Simulation summary

Compound & Symmetry & System & Theory & Remark & Result & experiment \\
\hline
(110)-oriented orthorhombic AuGa surface & #62 & 4.7 Å thick & PET-MAD-S 1.6 (machine-learned potential) & - & surface energy σ 0.8 J m⁻² & - \\
cubic PtAg$_{3}$ & #221 & bismuth atom occupying a platinum lattice site, 1 out of 8 & HSE06 hybrid DFT & - & ΔE$_{sub}$ 0.1 eV & - \\
orthorhombic TaNbWAl$_{9}$ & #42 & - & r²SCAN-L & - & average DOS within approximately ±0.4 eV of the Fermi level 0.313 states/eV per atom & - \\
YInSe3 & R3c & neutral Y vacancy, 30-atom cell & MVS & doubtful & calculated largest energy gap near the Fermi level 1.001 eV & - \\
(10$\bar{1}$0)-oriented hexagonal La$_{3}$IrNi$_{2}$Sn$_{3}$ surface & #189 & 12.8 Å thick & r²SCAN+rVV10 & - & surface energy σ 1.3 J m⁻² & - \\
(001)-oriented cubic IrPTe surface & #198 & 6.0 Å thick & r2SCAN meta-GGA & - & electron affinity (EA) 4.5 eV & - \\
Bi2Sb4S3Te6 & Cm & sheet, 2 layers & PBEsol+D3(BJ) & - & calculated E$_{gap}$ 0.5 eV & - \\
rhombohedral Cd$_{4}$Zn$_{3}$S$_{6}$Se & #160 & neutral sulfur vacancy defect (site 5 of 6), relative to the pure elements, supercell of 42 atoms & optPBE-vdW & doubtful: it includes the strain energy of another functional's geometry & defect formation energy 3.6 eV & - \\
tetragonal Ta$_{8}$Al & #139 & neutral tantalum vacancy defect (next to 2 Al and 12 Ta), 27-atom cell, Al-rich growth conditions & PET-OMAD-S (machine-learned potential) & - & defect formation energy 2.6 eV & - \\
tetragonal Nb$_{3}$IrPt$_{2}$ & #123 & - & vdW-DF-C09 & doubtful: it includes the strain energy of another functional's geometry & E$_{f}$ -0.6 eV/atom & - \\
triclinic HfSn$_{3}$Se$_{8}$ & #2 & phosphorus atom occupying a selenium lattice site (site 1 of 4), 1 out of 16 & vdW-DF-cx & doubtful: the moment doesn't fit the electron count, so bands are partly filled on this k-mesh & calculated energy gap between occupied and unoccupied states 0.000 eV & - \\
Pb4Sn4Se3Te5 & Cm & neutral Se-on-Te antisite (site 1 of 4), 32-atom cell & HISS & - & calculated largest energy gap near the Fermi level 0.798 eV; calculated energy gap between occupied and unoccupied states 0.798 eV & - \\
monoclinic CuSe$_{2}$Cl & #14 & two-dimensional (2D) nanosheet, number of layers: 5 & HISS+SOC & - & calculated direct band gap 2.038 eV & bulk CuSe2Cl (P21/c): optical gap 1.6 eV (single crystal, 298 K, spectral reflectance) \\
TaCu5 & - & (101) film, about 10 Å thick ({301} on the underlying tetragonal axes), with Rh for the outermost Cu & r2SCAN meta-GGA & - & average DOS within approximately ±0.2 eV of the Fermi level 0.677 states/eV per atom & - \\
(110)-oriented tetragonal Pt$_{5}$Pd$_{3}$ surface & #123 & 7.8 Å thick & r²SCAN+rVV10 & - & work function φ 5.5 eV & - \\
tetragonal InSb$_{2}$O$_{4}$Cl & #123 & - & r2SCAN meta-GGA & - & median photon energy hν for optical transitions 6.439 eV & - \\
(10$\bar{1}$0)-oriented hexagonal Mn$_{3}$Ni surface & #194 & 8.5 Å thick & DFT (PBEsol) & - & calculated E$_{gap}$ 0.0 eV & - \\
triclinic CaGe$_{2}$O$_{5}$ & - & rhenium atom occupying a calcium lattice site, 1 out of 4 & HSE06 hybrid DFT & doubtful: it includes the strain energy of another functional's geometry & ΔE$_{sub}$ 9.4 eV & - \\
(110)-oriented orthorhombic Cu$_{2}$HgSiS$_{2}$Se$_{2}$ surface & #42 & 13.9 Å thick & DFT (PBEsol) & - & E$_{vac}$ − E$_{VBM}$ 5.5 eV & - \\
(11$\bar{2}$0)-oriented rhombohedral MgB surface & #166 & 9.4 Å thick & HISS & doubtful: it includes the strain energy of another functional's geometry & surface energy σ 1.8 J m⁻² & - \\
(010)-oriented monoclinic Y$_{2}$Zr$_{2}$O$_{7}$ surface & #12 & 9.4 Å thick & HSE12 & - & electron affinity (EA) 1.6 eV & - \\
Sr3CaRu2O9 & P21/c & - & r²SCAN0 & not the ground state & calculated largest energy gap near the Fermi level 3.230 eV; calculated energy gap between occupied and unoccupied states 3.230 eV; largest local magnetic moment (spin contribution) 1.810 μ_B & ordered moment 1.77 μB (for Ru, 1.5 K, neutron powder diffraction) \\
rhombohedral TiPd$_{4}$Al$_{3}$ & #166 & - & MACE-MPA-0 (machine-learned potential) & - & E$_{f}$ -0.8 eV/atom & - \\
TaNi3 & R-3m & (0001) surface, 12.8 Å film & SCAN+rVV10 & - & average DOS within approximately ±0.2 eV of the Fermi level 0.393 states/eV per atom & - \\
CsH2N & P21/m & (010) surface, 10.4 Å film & TASK & doubtful: the result may have an error that comes from the set-up or the analysis & calculated E$_{gap}$ 2.8 eV & - \\
orthorhombic Ti$_{3}$Pt$_{3}$GeSi$_{2}$ & #44 & neutral titanium vacancy defect (site 2 of 2), supercell of 36 atoms & HSE06 hybrid DFT & - & calculated largest energy gap near the Fermi level 0.581 eV; calculated energy gap between occupied and unoccupied states 0.000 eV; net magnetic moment of the simulation cell (spin only) 2 μ_B; largest local magnetic moment (spin contribution) 0.132 μ_B & - \\
VCr2Mn & F-43m & (110) surface, 6.0 Å film & DFT (PBEsol) & doubtful & calculated E$_{gap}$ 0.0 eV & - \\
tetragonal Ti$_{3}$VCo$_{4}$ & #123 & - & DFT (PBEsol) & - & net spin moment 0.5 μB per atom & - \\
Nb3Mo5 & Im-3m & neutral Nb vacancy, 32-atom cell, Nb-rich & PET-OMat-S (machine-learned potential) & - & defect formation energy 4.3 eV & - \\
orthorhombic NiSeO$_{4}$ & #63 & tellurium atom occupying a selenium lattice site, 1 out of 6 & PBEsol+DMFT & - & long-time d-shell moment in the paramagnet (maximum over sites) 1.869 μ_B; maximum instantaneous local moment of a d shell 1.907 μ_B & - \\
IrSnTe4 & C2/m & (010) surface, 6.1 Å film & r2SCAN meta-GGA & - & work function φ 5.0 eV & - \\
(11$\bar{2}$0)-oriented rhombohedral ordered Mg$_{1.5}$Zn$_{1.5}$La surface & #160 & 10.0 Å thick & r2SCAN meta-GGA & - & work function φ 3.4 eV & - \\